We ran PBEsol on indium replacing silicon in GeSiCSn (R3m) (site fraction 1/7) and found that its a-axis length is 3.733 Å, its c-axis lattice parameter is 18.67 Å, its mean nearest-neighbor distance d_NN of the dopant site is 2.185 Å and its ΔV/V (per-atom volumes) is 1.815 %. We ran PBE+D3(BJ) on VMoS₂Se₂ (P-6m2) (+2.4% biaxial strain in the (0001) plane, indexed on the ordered cell) and found that its a-axis length is 3.284 Å and its c-axis lattice parameter is 12.13 Å. When Ge substituting for Al in FeAl2B6 (R-3m) (12.5% Ge) is calculated with PBE, the a-axis length is 5.179 Å, the c-axis lattice parameter is 9.698 Å, the mean distance between the dopant and its 12 nearest neighbours is 2.417 Å and the ΔV/V (per-atom volumes) is 1.701 %. We ran PBE on zinc replacing aluminum (next to 4 Al, 2 Cu and 6 Ti) in Ti₂CuAl₃ (Cm) (16.7% Zn doping) and found that its a-axis length is 9.015 Å, its b-axis lattice constant is 3.863 Å, its c-axis lattice parameter is 5.615 Å, its mean distance between the dopant and its 12 nearest neighbours is 2.790 Å and its ΔV/V (per-atom volumes) is -0.505 %. When beta-NaFeO2-type lithium selenoindate is calculated with PBE, the a-axis length is 7.326 Å, the b-axis lattice constant is 8.556 Å, the c-axis lattice parameter is 6.924 Å, the calculated density is 4.281 g/cm3, the mean nearest-neighbour distance is 2.585 Å and the min. internuclear distance is 2.569 Å. Experimentally, it has a = 7.195 Å (powder X-ray diffraction, on the paper's own axes) and a density of 4.47 g/cm³ (orthorhombic). When Sb substituting for Si (next to 3 Ge and 1 Si) in Si5Ge3 (P-43m) (20% Sb) is calculated with PBEsol, the a-axis length is 5.656 Å, the mean distance between the dopant and its 4 nearest neighbours is 2.634 Å and the ΔV/V (per-atom volumes) is 8.089 %. When iodine replacing selenium (6-fold site) in rhombohedral diantimony triselenide (site fraction 1/21) is calculated with PBE+D3(BJ), the a-axis length is 4.064 Å, the c-axis lattice parameter is 28.13 Å, the mean distance between the dopant and its 6 nearest neighbours is 3.196 Å and the ΔV/V (per-atom volumes) is 2.220 %. When O substituting for C in Ti2CN (R-3m) (14.3% O) is calculated with PBE, the a-axis length is 3.032 Å, the c-axis lattice parameter is 14.87 Å, the mean distance between the dopant and its 6 nearest neighbours is 2.218 Å and the ΔV/V (per-atom volumes) is -0.088 %. When SnPbSe₂ (P4/mmm) is calculated with PBEsol, the a-axis length is 4.266 Å and the c-axis lattice parameter is 6.028 Å. When phosphorus replacing tellurium (next to 3 In) in ordered In₀.₅Ga₀.₅Se₀.₅Te₀.₅ (P3m1) (12.5% P doping) is calculated with PBE+D3(BJ), the a-axis length is 4.024 Å, the c-axis lattice parameter is 16.66 Å, the mean distance between the dopant and its 3 nearest neighbours is 2.518 Å and the ΔV/V (per-atom volumes) is -1.791 %. We ran PBE on tin replacing gallium (site 1 of 4) in ordered Ga₀.₅Al₀.₅As₀.₃₇₅Sb₀.₆₂₅ (P1) (site fraction 1/8) and found that its a-axis length is 4.323 Å, its b-axis lattice constant is 7.408 Å, its c-axis lattice parameter is 14.70 Å, its mean distance between the dopant and its 4 nearest neighbours is 2.812 Å and its ΔV/V (per-atom volumes) is 1.779 %. When sulvanite-type copper tantalum sulfide is calculated with PBEsol, the a-axis length is 5.424 Å, the calculated density is 5.200 g/cm3, the mean nearest-neighbour distance is 2.316 Å and the S–neighbour distance averaged over the 4 closest atoms is 2.327 Å. When it is measured, a = 5.504 Å (powder). We ran PBEsol on a (110) film of GaBi (about 11 Å thick) and found that its a-axis length is 4.478 Å, its b-axis lattice constant is 6.334 Å, its mean nearest-neighbour distance is 2.728 Å and its distance between the outermost atomic planes is 9.470 Å. When rock-salt lanthanum monosulphide (Fm-3m) is calculated with PBE, the a-axis length is 5.878 Å, the calculated density is 5.592 g/cm3, the mean nearest-neighbour distance is 2.939 Å and the La–neighbour distance averaged over the 6 closest atoms is 2.939 Å. In experiments on LaS (Fm-3m), a = 5.857 Å (rocksalt, powder XRD) and the density is 5.75 g/cm³ (cubic). When cadmium replacing indium in corundum-type diindium trioxide (site fraction 1/12) is calculated with PBEsol, the a-axis length is 5.516 Å, the c-axis lattice parameter is 14.56 Å, the mean distance between the dopant and its 6 nearest neighbours is 2.258 Å and the ΔV/V (per-atom volumes) is 0.575 %. When ordered Ga₀.₅Al₀.₅P (P-4m2) is calculated with PBE, the a-axis length is 3.896 Å and the c-axis lattice parameter is 5.503 Å. When ordered PbS₀.₇₅Se₀.₂₅ (R-3m) is calculated with PBE, the a-axis length is 4.285 Å, the c-axis lattice parameter is 41.99 Å, the calculated density is 7.491 g/cm3, the mean nearest-neighbour distance is 3.020 Å and the min. internuclear distance is 3.009 Å. We ran r2SCAN on palladium at a substitutional site in face-centered cubic metallic silver (12.5% Pd doping) and found that its a-axis length is 4.075 Å, its mean distance between the dopant and its 12 nearest neighbours is 2.881 Å and its ΔV/V (per-atom volumes) is -2.091 %. We ran PBEsol on niobium replacing tin in kesterite copper zinc tin sulphide (site fraction 1/4) and found that its a-axis length is 5.367 Å, its c-axis lattice parameter is 10.75 Å, its mean distance between the dopant and its 4 nearest neighbours is 2.344 Å and its ΔV/V (per-atom volumes) is -0.768 %. We ran PBE on ordered Ga₀.₇₅Al₀.₂₅N (Cm) and found that its a-axis length is 11.77 Å, its b-axis lattice constant is 3.196 Å, its c-axis lattice parameter is 5.532 Å, its calculated density is 5.284 g/cm3, its mean nearest-neighbour distance is 1.936 Å and its angle between the a and c axes of the conventional cell is 118.0 °. When Zn substituting for In (site 2 of 2) in In2AlGaO6 (R3) (25% Zn) is calculated with PBEsol, the a-axis length is 5.164 Å, the c-axis lattice parameter is 13.56 Å, the mean distance between the dopant and its 6 nearest neighbours is 2.113 Å and the ΔV/V (per-atom volumes) is -1.974 %. When MnVCS (P3m1) is calculated with PBEsol, the a-axis length is 2.919 Å and the c-axis lattice parameter is 11.29 Å. We ran PBE+D3(BJ) on iodine replacing tellurium (next to 3 V) in WVS₂Te₂ (P3m1) (site fraction 1/8) and found that its a-axis length is 3.330 Å, its c-axis lattice parameter is 12.59 Å, its mean distance between the dopant and its 3 nearest neighbours is 2.715 Å and its ΔV/V (per-atom volumes) is 0.218 %. We ran r2SCAN+rVV10 on silicon replacing nitrogen (site 1 of 2) in boron nitride (P-6m2) (site fraction 1/24) and found that its a-axis length is 2.511 Å, its c-axis lattice parameter is 7.215 Å, its mean distance between the dopant and its 3 nearest neighbours is 1.921 Å and its ΔV/V (per-atom volumes) is 11.86 %.